DFT results

TiSn2Se6, iodine replacing selenium (next to 3 Sn) in a sheet, 1 out of 18 by PBEsol (remark: doubtful) => workfunction 5.58 eV
TiO2, slab cut parallel to the (110) plane, thickness of about 10 Å, with substitution of the outermost O by S by PBEsol => workfunction 5.86 eV
RhNiAl2(110) surface [P4/mmm, tetragonal], 6.2 Å slab by optB88-vdW => workfunction 4.74 eV
MoSTe, antimony replacing tellurium in a sheet, 1 out of 12 by r2SCAN (remark: doubtful) => workfunction 5.86 eV
Sn3H, freestanding sheet, Br substitution at the outermost H sites by PBEsol => workfunction 5.48 eV
WS2, freestanding sheet by PBEsol => workfunction 5.72 eV
cuprostibite (Cu2Sb), (001) slab, 18.4 Å slab by LDA => workfunction 4.68 eV
1T-TaSe2 [P-3m1], sheet, 2 layers by PBE+D3(BJ) => workfunction 4.75 eV [experiment: TaSe2 (P63/mmc): work function 5.5 eV (film, 4 layers, in-situ ultraviolet photoemission)]